Calculated properties

1. MnFeNi (I4mm): SevenNet-l3i5 (machine-learned potential) bulk modulus 371 GPa
2. ZnS (Cmc21), As substituting for S, under -1% of biaxial strain in the (10-10) plane, 6.25% As: DFT (PBE) net spin moment of the cell 0.922 μB, largest spin moment on one atom 0.212 μB
3. ZrBr (R-3m), free-standing 2D crystal, 1 layer: rev-vdW-DF2 (remark: doubtful) work function 3.71 eV
4. wurtzite InAs: DFT (PBE) volume 29.4 Å³ per atom [experimental value: InAs (F-43m): volume 27.79 Å³/atom (diffraction)]
5. TiVO4 (Pmn21), (100) surface plane, 5.6 Å film: DFT (PBEsol) mean distance to the nearest neighbour 1.770 Å, distance between the film's outermost nuclei 5.006 Å, shortest distance between two atoms 1.740 Å
6. Si2GeO6 (C2): DFT (PBE) density 3.045 g/cm³, mean distance to the nearest neighbour 1.645 Å, lattice constant a 8.803 Å, lattice constant b 4.998 Å, lattice constant c 5.572 Å, β of the conventional cell 90.66 °
7. In4P3N (P-43m): r2SCAN meta-GGA energy of formation -0.20 eV per atom
8. Ge2SiC (R3m), (11-20) surface, 5.3 Å film: DFT-LDA surface energy 1.12 J/m²
9. ordered Al0.25Ga0.75N (Pm-3m): CHGNet 0.3.0+D3(BJ) (machine-learned potential) energy of mixing from AlN and GaN in the Fm-3m structure 21.15 meV/atom
10. WVSe2Te2 (P-6m2): HSE06 hybrid DFT largest spin moment on one atom 1.412 μB
11. HfW (Cmmm), (100) surface, 11.7 Å film: DFT (PBE) mean distance to the nearest neighbour 2.779 Å, distance between the film's outermost nuclei 9.984 Å, shortest distance between two atoms 2.680 Å
12. α-quartz SiO2, (0001) surface plane, 16.4 Å film: HSE06@PBE ionization potential 9.74 eV [experimental value: SiO2 (amorphous): ionisation energy 9.4 eV]